{"formula": "ordered Ge₀.₁₂₅Si₀.₈₇₅", "sg": "#115", "xc": "GGA-PBEsol", "calculated lowest direct bandgap [eV]": 0.557}
{"formula": "ScAl2GaO6", "sg": "R3", "xc": "DFT-LDA", "calculated lowest direct bandgap [eV]": 4.398}
{"formula": "In3AlO6", "sg": "R3", "case": "+1.2% biaxial strain in the (10-10) plane", "xc": "PBE0@PBE", "calculated lowest direct bandgap [eV]": 3.736}
{"formula": "wurtzite CdSe", "sg": "P63mc", "xc": "GW (G0W0 from PBE)", "calculated lowest direct bandgap [eV]": 1.216, "experiment": "band gap = 1.74 eV (300 K)"}
{"formula": "TiPdSi", "sg": "#216", "xc": "GW (G0W0 from PBE)", "calculated lowest direct bandgap [eV]": 2.065}
{"formula": "Cs₂Pb₂Cl₃I₃", "sg": "#115", "xc": "HSE", "calculated lowest direct bandgap [eV]": 2.599}
{"formula": "Sb2S3", "case": "sheet, +1% biaxial strain in its plane", "xc": "HSE", "calculated lowest direct bandgap [eV]": 2.082}
{"formula": "aluminum orthotantalate", "sg": "#36", "xc": "HSE03", "calculated lowest direct bandgap [eV]": 4.662}
{"formula": "In₃PAs₂", "sg": "#156", "xc": "MS2", "calculated lowest direct bandgap [eV]": 0.273, "experiment": "In3PAs2 (alloy, F-43m): band gap = 0.7 eV (0 K, transmission edge and photoluminescence)"}
{"formula": "ordered GaTe₀.₅Se₀.₅", "sg": "#156", "xc": "GLLB-SC", "calculated lowest direct bandgap [eV]": 0.962, "experiment": "GaTe0.5Se0.5 (alloy, monoclinic, C2/m): band gap = 1.8 eV (nanostructure, photoluminescence)"}
{"formula": "Sb₂WO₆", "sg": "#41", "case": "+4.5% biaxial strain in the (010) plane", "xc": "HSE06@PBE", "calculated lowest direct bandgap [eV]": 3.320, "experiment": "Sb2WO6 (P-1): band gap = 2.42 eV (nanostructure, UV-vis absorption edge of a suspension)"}
{"formula": "ZrTi3O8", "sg": "P2", "case": "-0.8% uniaxial strain along [001]", "xc": "HSE03", "calculated lowest direct bandgap [eV]": 4.162}
{"formula": "ditantalum pentoxide", "sg": "#65", "case": "-0.75% uniaxial strain along [010]", "xc": "PBE0@PBE", "calculated lowest direct bandgap [eV]": 5.167, "experiment": "unstrained Ta2O5 (Amm2): band gap = 4.0 eV (powder, diffuse reflectance)"}
{"formula": "trirutile zinc tantalate", "case": "-2.4% uniaxial strain along [110], other dimensions held", "xc": "PBE0@PBE", "calculated lowest direct bandgap [eV]": 5.394, "experiment": "unstrained ZnTa2O6 (Pbcn): band gap = 4.36 eV"}
{"formula": "NaSnN", "sg": "#186", "case": "-3% uniaxial strain along [0001]", "xc": "HSE06@PBE", "calculated lowest direct bandgap [eV]": 2.176}
{"formula": "zinc monoxide", "xc": "DFT-LDA", "calculated lowest direct bandgap [eV]": 0.710, "experiment": "band gap = 3.2 eV (wurtzite)"}
{"formula": "cooperite (platinous sulfide)", "case": "+1% biaxial strain in the (001) plane", "xc": "GW (G0W0 from PBE)", "calculated lowest direct bandgap [eV]": 1.201, "experiment": "unstrained PtS (P42/mmc): optical gap = 0.8 eV (300 K, direct)"}
{"formula": "InGa₂BN₄", "sg": "#8", "case": "at 5 GPa", "xc": "GGA-PBEsol", "calculated lowest direct bandgap [eV]": 1.171}
{"formula": "elemental selenium", "sg": "#152", "xc": "LDA (VWN)", "calculated lowest direct bandgap [eV]": 0.422, "experiment": "smallest direct gap = 1.95 eV (at an unstated temperature)"}
{"formula": "Mg₃ScGaO₆", "sg": "#160", "xc": "r²SCAN", "calculated lowest direct bandgap [eV]": 3.298}
{"formula": "ordered In₀.₅Al₀.₅N", "sg": "#187", "case": "at 4 GPa", "xc": "HSE06@PBE", "calculated lowest direct bandgap [eV]": 2.579, "experiment": "In0.5Al0.5N (alloy, wurtzite, P63mc): optical gap = 2.56 eV (film, sputtered on sapphire, degenerate n-type 10^20-10^21 cm-3, Burstein-Moss shifted)"}
{"formula": "LiBiHf₂O₆", "sg": "#12", "case": "-0.8% biaxial strain in the (001) plane", "xc": "SCAN", "calculated lowest direct bandgap [eV]": 3.354}
{"formula": "In7P4As3", "sg": "Cm", "case": "+2.4% biaxial strain in the (001) plane", "xc": "PBEsol+D3(BJ)", "remark": "doubtful: the gap is so narrow that the bands may be crossed or inverted", "calculated lowest direct bandgap [eV]": 0.094}
{"formula": "ordered ZrSe₁.₅S₁.₅", "case": "atomically thin sheet", "xc": "r2SCANh", "calculated lowest direct bandgap [eV]": 1.492}